Calculated properties

Crystal	Symmetry	System	Theory	Result	observed
Co2Al5 intermetallic	P63/mmc	interstitial O atom (O_i)	r²SCAN	binding energy of one added O atom 2.43 eV; volume that one added O atom takes up 7.8 Å³; change of the cell's net moment with one O atom added 0.00 μB	-
NaSn(HPO4)F	Pnma	-	r²SCAN+rVV10	net moment 0.00 μB per atom	-
titanium iridium nitride (Ti3IrN)	Imma	-	r²SCAN	shear modulus 99 GPa; Young's modulus 257 GPa	-
orthorhombic perovskite SrNbO3 (1 2 1)	-	-	r²SCAN	work function 2.64 eV	-
Li7Pd5 intermetallic	C2/m	-	r²SCAN	energy of formation -0.35 eV per atom	-
Cu2SnTeS2	Imm2	neutral Cu vacancy	r²SCAN	change of the net moment by a vacancy 0.00 μB	-
MoSi15C16	I-43m	-	r²SCAN	net moment 0.00 μB per atom	-
La5Pt4	C2/m	-	r²SCAN	bulk modulus 47 GPa	-
Mo5Ge3	I4/mcm	(112) surface	r²SCAN	surface energy 1.81 J/m²	-
silver zinc gallium telluride (AgZnGaTe3)	C2221	-	r²SCAN	net moment 0.00 μB per atom	-
magnesium bismuth antimonide (Mg3BiSb)	P3m1	-	QSGW	computed band gap 0.79 eV	-
niobium phosphide (NbP)	I41md	temperature: 1600	PET-MAD corrected by r²SCAN, by classical dynamics	mean linear thermal expansion from 300 K to 1600 K in dynamics under a potential corrected by DFT 7.6 10⁻⁶/K	-
Ba16NiGe16Si15	R3	-	r²SCAN	volume 26.5 Å³ per atom	-
LiEuCu2P2	P-3m1	-	r²SCAN	elongation of the equilibrium shape 1; flatness of the equilibrium shape 1.35; share of the equilibrium shape on its main form of face 43 %; mean surface energy of the equilibrium shape 0.81 J/m²; formation energy of a 5 nm particle -0.695 eV per atom; sphericity of the equilibrium shape 0.88	-
Sc5Ge2Te2	Cmce	-	r²SCAN	volume 22.0 Å³ per atom	-
indium vanadium technetium oxide (In12V3TcO28)	Imm2	-	r²SCAN	volume 12.1 Å³ per atom	-
cesium zinc scandium sulfide (CsZnScS3)	Cmcm	-	HSE	computed least direct gap 3.24 eV	-
ordered Zr0.875Ti0.125Mo2O8	C2/m	-	rev-vdW-DF2	net moment 0.00 μB per atom	-
copper vanadium oxide (Cu11V6O26)	P-1	-	r²SCAN+U	density 4.78 g/cm³; energy above competing phases 6 meV/atom	density = 4.776 g/cm³ (fingerite, from X-ray cell)
ordered Sr0.5Ca0.5CO3	P21/m	-	r²SCAN	density 3.42 g/cm³; energy above competing phases 4 meV/atom; cohesive energy 6.06 eV/atom	-
lanthanum tantalum silicide (LaTaSi3)	P63/mmc	(21-30) facet	r²SCAN	surface energy 1.49 J/m²	-
InGeSe3	P-31m	carriers: holes	HSE06 with spin-orbit coupling where it matters, averaged at 300 K, over all directions	mean hole mass in HSE06 0.65 mₑ	-
strontium yttrium tantalum oxide (Sr2YTaO6)	I4/m	-	r²SCAN	volume 14.1 Å³ per atom	Sr2YTaO6 (P21/c): volume = 14.04 Å³/atom (293 K, diffraction)
double perovskite Sr2YSbO6	-	-	HSE	computed least direct gap 5.92 eV; density 5.73 g/cm³; energy above competing phases -63 meV/atom	-
Ag16Al7B8AsO32	I-4	-	HSE	computed band gap 0.00 eV	-
liberite (Li2BeSiO4)	-	(0 1 0) facet	band alignment in G0W0 (on r²SCAN's bands)	ionisation energy by G0W0 at the most stable face 9.19 eV; electron affinity by G0W0 at the most stable face -0.66 eV	-
IrVO5	C2/c	neutral O vacancy, O-rich	r²SCAN	defect formation energy 2.01 eV	-
Cu2GeTe2Se	Imm2	-	r²SCAN+rVV10	density 6.00 g/cm³; energy above competing phases 30 meV/atom; cohesive energy 3.48 eV/atom; states at Fermi level 0.20 per eV per atom	-
ordered CdSe0.2S0.8	R3m	-	HSE	complexity factor of the holes in HSE06 1.7; hole mass in HSE06, in the lightest direction 0.42 mₑ; least vertical distance from the holes' band to the next, near its edge, in HSE06 0.20 eV; assured complexity factor of the holes in HSE06 1.7; assured density-of-states mass of the holes in HSE06 0.90 mₑ	-
lead bismuth oxide (PbBi3O7)	C2221	-	r²SCAN	energy of formation -1.10 eV per atom	-
TaBeGa intermetallic	Imma	(1 2 1) facet	r²SCAN	work function 4.36 eV	-
nickel palladium telluride (Ni2PdTe4)	Fd-3m	-	r²SCAN	density 7.58 g/cm³; energy above competing phases -2 meV/atom; cohesive energy 3.48 eV/atom; states at Fermi level 0.51 per eV per atom	-